{"formula": "4H-SiC", "sg": "P63mc", "case": "started as P63mc", "xc": "GFN1-xTB (tight binding)", "volume [Å³ per atom]": 11.3, "experiment": "SiC (R3m): volume 10.36 Å³/atom (diffraction)"}
{"formula": "2H beta-GaSe", "case": "under an applied pressure of 1 GPa", "xc": "PET-OMAD-S+D3(BJ) (machine-learned potential)", "volume [Å³ per atom]": 22.4, "experiment": "GaSe (P63/mmc) at ambient pressure: volume 24.13 Å³/atom (diffraction)"}
{"formula": "In2TeS", "sg": "Fmmm", "xc": "SevenNet-l3i5 (machine-learned potential)", "lowest optical phonon at the zone centre (negative if imaginary) [cm⁻¹]": -42.55}
{"formula": "Sc₂AlN₃", "sg": "Immm, No. 71", "case": "(001) in-plane biaxial strain of -0.5%", "xc": "r2SCAN meta-GGA", "theoretical smallest direct gap [eV]": 2.017}
{"formula": "CdTiH₃F₃", "sg": "Pmmm, No. 47", "xc": "DFT (PBEsol)", "formation energy [eV per atom]": -1.41}
{"formula": "ScGaAl₂O₆", "sg": "Cm, No. 8", "xc": "DFT (PBEsol)", "mean electron effective mass [electron masses]": 0.43}
{"formula": "GaVC₂", "sg": "P3m1, No. 156", "case": "(0001) in-plane biaxial strain of +2.4%", "xc": "r2SCAN meta-GGA", "density of states within about 0.2 eV of the Fermi level [states/eV per atom]": 0.276}
{"formula": "ordered Cd₀.₂Mg₀.₈O", "sg": "I-4m2, No. 119", "case": "(001) in-plane biaxial strain of +1.6%", "xc": "r2SCAN+rVV10", "energy relative to the unstrained cell [meV/atom]": 1.412, "mean in-plane stress, positive in tension [GPa]": 1.137}
{"formula": "Sr₂ScNbO₆", "sg": "I4/m, No. 87", "case": "uniaxial strain ε = +3% along [100]", "xc": "LAK", "remark": "doubtful: the result may have an error that comes from the set-up or the analysis", "mean electron effective mass [electron masses]": 0.82}
{"formula": "WMoRu6", "sg": "P-6m2", "case": "+3% biaxial strain in the (0001) plane", "xc": "DFT (PBEsol)", "volume [Å³ per atom]": 14.4}
{"formula": "RhCo", "sg": "P-6m2", "case": "+1% biaxial strain in the (0001) plane", "xc": "DFT-LDA", "net magnetic moment [μB per atom]": 0.92}
{"formula": "Fe₂Co₃Pt", "sg": "Cmmm, No. 65", "xc": "EAM (force field)", "volume [Å³ per atom]": 11.4}
{"formula": "ordered W₀.₅Mo₀.₅Se₁.₇₅Te₀.₂₅", "sg": "P3m1, No. 156", "xc": "DFT (PBE)", "remark": "doubtful: it includes the strain energy of another functional's geometry", "formation energy [eV per atom]": -0.54}
{"formula": "ordered MoS₀.₂₅Se₀.₂₅Te₁.₅", "case": "free-standing 2D crystal, isotropic in-plane strain of +3%", "xc": "PET-MAD-S 1.6 (machine-learned potential)", "energy relative to the unstrained cell [meV/atom]": 17.44, "mean in-plane stress, positive in tension [N/m]": 4.881}
{"formula": "NbMo₂CN₂", "sg": "P-6m2, No. 187", "case": "(11-20) in-plane biaxial strain of -0.5%", "xc": "DFT (PBEsol)", "density of states within about 0.2 eV of the Fermi level [states/eV per atom]": 0.284, "energy relative to the unstrained cell [meV/atom]": 1.481, "mean in-plane stress, positive in tension [GPa]": -4.354}
{"formula": "Ba₂TiSnO₆", "sg": "P4/mmm, No. 123", "xc": "HSE06 hybrid DFT", "theoretical smallest direct gap [eV]": 4.421}